Calculations on Pt3Ni3Mg2 (space group Pmmm) with hybrid DFT (HSE06) yield an average volume per atom of 14 A^3/atom.
With rigid-ion Morse (force field), we obtain for cubic perovskite BaZrO3 (initial space group P4/mbm) an average volume per atom of 15 A^3/atom. In the lab, it shows a volume of 14.73 Å³/atom (diffraction).
Calculations on La2PdAs2 (space group P6_3/mmc) (biaxial ε_∥ = +1%, (0001) plane) with PET-OMAD-S (machine-learned potential) yield an average volume per atom of 25 A^3/atom.
With DFT (r2SCAN), we obtain for hcp Cu (biaxial ε_∥ = +1.5%, (0001) plane) an average volume per atom of 12 A^3/atom. Experiment gives unstrained Cu (Fm-3m) a volume of 11.60 Å³/atom (diffraction).
Calculations on LaLuO3 (space group R-3c) with DFT (r2SCAN) yield an average volume per atom of 15 A^3/atom.
Calculations on Zr2MnRh (space group Cmmm) with MACE-MPA-0 (machine-learned potential) yield an average volume per atom of 17 A^3/atom.
With DFT (PBEsol), we obtain for ordered Mg0.2Cd0.8S0.6Te0.1Se0.3 (space group Pm) (at a pressure of 6 GPa) an average volume per atom of 24 A^3/atom.
Calculations on ZnSnBi2 (space group P4/mmm) with DFT (r2SCAN) yield an average volume per atom of 27 A^3/atom.
Calculations on CClF3 (space group Cmc21) with DFT-LDA yield an average volume per atom of 12 A^3/atom.
With DFT (PBEsol), we obtain for Mg6OsS6O2 (space group I4/mmm) an average volume per atom of 17 A^3/atom.
With DFT (PBEsol), we obtain for Mn3Co4 (space group I4mm) an average volume per atom of 11 A^3/atom.
With SevenNet-l3i5 (machine-learned potential), we obtain for Mg2Zr2PdPtIn2 (space group P-4m2) an average volume per atom of 20 A^3/atom.